Calculated properties

At the DFT (LDA) level, TiS (P63/mmc) (-0.8% uniaxial strain along [0001]) shows a DOS within ~0.2 eV of EF of 0.593 states/eV per atom. According to DFT-PBEsol, HfCrN2 (P-6m2, No. 187) has a DOS within ~0.2 eV of EF of 0.496 states/eV per atom, an average electron speed at the Fermi level of 2.876 10⁵ m/s, a degree of spin polarisation around EF of 35.30 % and a max. atomic spin moment ms of 1.699 μ_B. At the DFT-PBEsol level, Ge2CTe6 (C222, No. 21) (remark: doubtful) shows a DOS within ~0.2 eV of EF of 0.170 states/eV per atom. At the DFT-PBEsol level, FePtNi6 (P4/mmm, No. 123) (uniaxial strain ∥ [100]: +1%) shows a DOS within ~0.2 eV of EF of 1.256 states/eV per atom, a degree of spin polarisation around EF of -62.40 %, a max. atomic spin moment ms of 2.798 μ_B, a total energy per atom referenced to zero strain of 0.598 meV per atom and a σ (uniaxial, tension positive) of 1.779 GPa. At the DFT (LDA) level, TiGeSi (Fdd2, No. 43) (under 1.5 GPa pressure) shows a DOS within ~0.2 eV of EF of 0.369 states/eV per atom. At the PBE+SOC level, rock-salt AgF (Fm-3m) (remark: doubtful) shows a DOS within ~0.2 eV of EF of 0.184 states/eV per atom. According to rVV10, MoVP2 (Imm2, No. 44) has a DOS within ~0.2 eV of EF of 0.561 states/eV per atom and an average electron speed at the Fermi level of 3.473 10⁵ m/s. According to DFT-PBEsol, Cr3Fe3Sn2 (P-6m2, No. 187) has a DOS within ~0.2 eV of EF of 0.768 states/eV per atom, a degree of spin polarisation around EF of 14.61 % and a max. atomic spin moment ms of 2.072 μ_B. At the PBEsol+SOC level, LiGa (Fd-3m, No. 227) (remark: doubtful) shows a DOS within ~0.2 eV of EF of 0.139 states/eV per atom. At the DFT (LDA) level, LaIr3Si2 (P6/mmm, No. 191) (under 5 GPa pressure) shows a DOS within ~0.2 eV of EF of 0.243 states/eV per atom. According to DFT-PBEsol, simple cubic Sn (remark: doubtful) has a DOS within ~0.2 eV of EF of 0.568 states/eV per atom and an average electron speed at the Fermi level of 13.45 10⁵ m/s. According to r2SCAN+rVV10, CuInSn2 (P-6m2, No. 187) (remark: doubtful) has a DOS within ~0.2 eV of EF of 0.397 states/eV per atom. According to r2SCAN+D3(BJ), In2GaSe4 (P3m1, No. 156) (keeping the In2GaS4 lattice) has a DOS within ~0.2 eV of EF of 0.446 states/eV per atom. According to r2SCAN+rVV10, rutile NbO2 has a DOS within ~0.2 eV of EF of 0.462 states/eV per atom. According to DFT-PBE, L21 Ni2MnIn (ε_biax = -1.6% in the (001) plane) has a DOS within ~0.2 eV of EF of 0.704 states/eV per atom, an average electron speed at the Fermi level of 4.405 10⁵ m/s, a degree of spin polarisation around EF of -35.97 %, a max. atomic spin moment ms of 3.460 μ_B, a total energy per atom referenced to zero strain of 0.975 meV per atom and an average of the two in-plane principal stresses (tension taken as positive) of -0.584 GPa. In experiments on unstrained Ni2MnIn (Fm-3m), the ordered moment is 3.7 μB (for Mn, 15 K, XMCD). At the DFT-PBEsol level, LuYOsAg (F-43m, No. 216) shows a DOS within ~0.2 eV of EF of 0.507 states/eV per atom and an average electron speed at the Fermi level of 6.097 10⁵ m/s.